compound & symmetry & theory & result & experiment \\
\hline
La$_{2}$FeSi$_{2}$ & C2/m & r2SCAN & max. atomic-sphere spin moment m$_{s}$ 2.61 μ_B & - \\
SrCeO3 & Pnma & r2SCAN & ΔH$_{f}$ -3.4 eV/atom & formation enthalpy -1687 kJ/mol (298.15 K, solution calorimetry in HCl + KI) \\
Na$_{2}$LaScTe$_{4}$ & P2/m & r2SCAN+rVV10 & density of states effective mass for electrons 1.3 mₑ; effective conduction band density of states (300 K) 3.5e+19 per cm³; gap to the next-higher conduction band 0.05 eV; m$_{h}$* 0.59 mₑ; density of states effective mass of holes 0.84 mₑ; effective valence band density of states (300 K) 1.9e+19 per cm³ & - \\
Zr$_{3}$Ni$_{6}$P$_{5}$ & Pmmn & r2SCAN & Bader volume averaged over Zr sites 13.0 Å^3; Bader volume averaged over Ni sites 11.1 Å^3; Bader volume averaged over P sites 15.8 Å^3 & - \\
Li$_{2}$PbRh$_{2}$O$_{6}$ & C2/m & r2SCAN & number of electrons in occupied 2p states per O atom 4.9; oxygen 2p band centre (filled states only, valence band top at zero) -3.92 eV & - \\
MgMnSb & Pnma & r2SCAN + spin-orbit coupling & MAE per unit volume 0.19 MJ/m³; E$_{MAE}$ 0.076 meV per magnetic atom & - \\
Sr$_{2}$IrSi & Amm2 & r2SCAN & Bader volume averaged over Sr sites 21.7 Å^3; Bader volume averaged over Ir sites 40.2 Å^3; Bader volume averaged over Si sites 27.2 Å^3 & - \\
Cs2MnVS4 & Fddd & r2SCAN+rVV10 & average electron effective mass 2.60 mₑ & - \\